DFT results

Calculations on TiMnRhGe in F-43m with DFT (r2SCAN) (remark: without LO-TO splitting) yield a top zone-centre optical mode of 266 cm-1. Calculations on Pb5Se6Sn in No. 162 with DFT (r2SCAN) (remark: without LO-TO splitting) yield a top zone-centre optical mode of 147 cm-1. Calculations on Ba2Ga4InMgZn2 in No. 21 (-1.5% biaxial strain parallel to (001)) with DFT (r2SCAN) (remark: without LO-TO splitting) yield a top zone-centre optical mode of 247 cm-1. Calculations on GeMgRb2Te4 in No. 121 with DFT (r2SCAN) (remark: without LO-TO splitting) yield a top zone-centre optical mode of 265 cm-1. Calculations on AlCu6Mg in No. 225 (cell parameters taken from Pt6MgAl) with DFT (r2SCAN) (remark: without LO-TO splitting) yield a top zone-centre optical mode of 244 cm-1. Calculations on rutile IrO2 (+2% uniaxial deformation along [100], cell otherwise fixed) with PET-OMAD-S (machine-learned potential) (remark: without LO-TO splitting) yield a top zone-centre optical mode of 736 cm-1. When unstrained IrO2 (rutile, P42/mnm) is measured, the highest zone-centre phonon is 752 cm⁻¹ (Raman scattering). Calculations on Cr7Ge in No. 200 (+1% biaxial strain parallel to (001)) with DFT (PBEsol) (remark: without LO-TO splitting) yield a top zone-centre optical mode of 326 cm-1. With HSEsol, we obtain for InZr2 in No. 139 (remark: without LO-TO splitting) a top zone-centre optical mode of 176 cm-1.